{"formula": "Bi8Al15MoAs8", "sg": "#5", "xc": "r²SCAN+rVV10", "V/N [Å³ per atom]": 26.9}
{"formula": "Mn2NdBaO5", "sg": "#123", "xc": "r²SCAN", "G [GPa]": 78, "Young's modulus [GPa]": 196}
{"formula": "Rh2YGe2(001)", "sg": "#139", "xc": "GGA-PBEsol", "surface energy σ [J m-2]": 1.36}
{"formula": "SrAl2O4", "sg": "P21", "xc": "HSE06", "calculated minimum vertical gap between the valence and conduction bands [eV]": 6.09, "lab value": "optical gap 6.5 eV (onset of fundamental absorption in VUV spectra)"}
{"formula": "Nb7AuLi24O32", "sg": "#160", "xc": "r²SCAN", "G [GPa]": 64, "Young's modulus [GPa]": 158}
{"formula": "Fe5Co6Al", "sg": "Immm", "case": "(101) surface", "xc": "RPBE", "surface energy σ [J m-2]": 2.31}
{"formula": "In5Ru6Mo", "sg": "#65", "xc": "r²SCAN", "net spin moment [Bohr magnetons per atom]": 0.00}
{"formula": "PtNi7Si8(011)", "sg": "#2", "case": "NM calculation", "xc": "r²SCAN", "surface energy σ [J m-2]": 1.81}
{"formula": "Au2Lu(112)", "sg": "#139", "xc": "r²SCAN", "surface energy σ [J m-2]": 1.30}
{"formula": "HgMg11Sc", "sg": "#12", "case": "element: Sc", "xc": "r²SCAN, harmonic", "r2SCAN rms vibrational amplitude of Sc per Cartesian direction at 298 K [angstrom]": 0.139}
{"formula": "ZnCaO2", "sg": "#62", "xc": "r²SCANh", "calculated minimum vertical gap between the valence and conduction bands [eV]": 3.60, "calculated density [g/cm³]": 4.83, "energy above the convex hull of competing phases [meV/atom]": 37}
{"formula": "Cu2ZrTe3", "sg": "C2/m", "case": "(100) surface", "xc": "GGA-PBEsol", "vacuum work function [eV]": 4.47}